First-principles data

SCAN+rVV10 predicts that ordered LaAuAl0.5In0.5Ga2 (No. 25) (1 + 1 superlattice) (remark: doubtful: it includes the strain energy of another functional's geometry) has a ΔHf of -0.83 eV/atom. hybrid DFT (HSE06) predicts that Mg3ZnSeSTe2 (Pmm2) (1 + 1 superlattice) has an avg. distance from S to its 4 NNs of 2.493 angstrom. AM05 gives lanthanum platinum germanide (LaPtGe2) (No. 63) a density of states within about 0.4 eV of the Fermi energy of 0.384 states/eV per atom. DFT (PBEsol) predicts that ordered Ba0.5Sr0.5TiO3 (No. 25) (1 + 1 superlattice) has an average electron effective mass of 0.62 m0. DFT (r2SCAN) gives TaMoIr4Co2 intermetallic (No. 6) (1 + 1 superlattice) a ΔHf of -0.34 eV/atom. DFT (r2SCAN) gives Ni2AgPb intermetallic (No. 139) a density of states within about 0.4 eV of the Fermi energy of 0.618 states/eV per atom. MS-B86bl predicts that ordered Zr4CuAs0.5P0.5 (No. 83) (2 + 2 superlattice) (remark: doubtful: it includes the strain energy of another functional's geometry) has a ΔHf of -0.57 eV/atom. DFT (r2SCAN) predicts that ordered BaZr0.5Ti0.5O3 (No. 99) (2 + 2 superlattice) has a volume of 13.9 Å3/atom. hybrid DFT (HSE06) gives titanium platinum silicide (TiPtSi2) (No. 63) a volume of 15.2 Å3/atom. DFT (PBEsol) predicts that La2FeRuGe2 (P-4m2) (1 + 1 superlattice) has a S-wave velocity of the polycrystalline material of 2.163 km/s and a Debye characteristic temperature from elastic data of 262.1 K. WC gives IrSiP (No. 31) a ΔHf of -0.63 eV/atom. PBEsol+D3(BJ) gives chalcopyrite CuAlS2 (No. 122) a median photon energy of the optical transitions of 5.819 eV. AM05 gives ZrPtCuIn intermetallic (No. 131) a density of states within about 0.4 eV of the Fermi energy of 0.430 states/eV per atom. DFT (PBEsol) predicts that ordered BaMg2Zn0.5Cd0.5Au (No. 99) (2 + 2 superlattice) has a calculated band gap of 0.00 eV. hybrid DFT (HSE06) gives SrPd2GaSi (P4/nmm) a calculated band gap of 0.00 eV. hybrid DFT (HSE06) predicts that CsSbS2 (No. 160) has a volume of 29.2 Å3/atom. As measured, CsSbS2 (P21/c) has a volume of 32.64 Å³/atom (diffraction). DFT (r2SCAN) predicts that barium zinc bismuth hydride (BaZnBiH) (No. 156) has an average electron effective mass of 0.06 m0. PET-OMAD-S (machine-learned potential) predicts that InSn (P-6m2) (1 + 1 superlattice) has a volume of 26.0 Å3/atom. TASK gives TaTeSe3 (No. 40) a density of states within about 0.4 eV of the Fermi energy of 0.274 states/eV per atom. DFT (r2SCAN) gives lanthanum silver gold oxide (La2AgAuO4) (No. 2) (1 + 1 superlattice) an average electron effective mass of 0.62 m0. DFT (PBEsol) gives Ti2GaO (P63/mmc) a density of states within about 0.4 eV of the Fermi energy of 0.601 states/eV per atom. HLE16 predicts that Li2TaNbFe2Sn2 (Pmn21) (2 + 2 superlattice) (remark: doubtful) has a direction-averaged hole mass mh (harmonic mean) of 1.118 m0. HISS predicts that alpha-MnSe (No. 225) (remark: not the ground state) has a total magnetic moment per atom of 2.50 μB/atom. PBEsol+DMFT predicts that MnCo3Ga4 intermetallic (No. 123) has a largest paramagnetic-state d-shell local moment at long times of 2.394 Bohr magnetons and a max. d-shell μ_inst of 2.869 Bohr magnetons. v2-sregTM predicts that V2CrAl (P42/mmc) has a density of states within about 0.4 eV of the Fermi energy of 1.225 states/eV per atom. optB88-vdW predicts that B2 Mo0.5W0.5 (1 + 1 superlattice) has a compression modulus of 283 GPa. MACE-MPA-0 (machine-learned potential) gives NiPtAl4 (P4/mmm) (1 + 1 superlattice) a compression modulus of 110 GPa. hybrid DFT (HSE06) predicts that NbWFe2Co8 intermetallic (No. 115) (2 + 2 superlattice) has a density of states within about 0.4 eV of the Fermi energy of 0.441 states/eV per atom, a spin polarization near EF of -3.93 % and a maximum spin magnetic moment on a single atom of 3.309 Bohr magnetons. DFT (LDA) gives SrGeN (No. 129) a volume of 17.6 Å3/atom. AM05 predicts that Zr2CuAsP (No. 156) (2 + 2 superlattice) (remark: doubtful: it includes the strain energy of another functional's geometry) has a ΔHf of -0.98 eV/atom. r2SCAN+SOC predicts that Sc4Ru2LiCu intermetallic (No. 123) (1 + 1 superlattice) (remark: doubtful: it includes the strain energy of another functional's geometry) has a ΔHf of -0.42 eV/atom. rSCAN predicts that strontium yttrium hydride (SrY2H8) (No. 123) (remark: doubtful: it includes the strain energy of another functional's geometry) has a ΔHf of -0.51 eV/atom.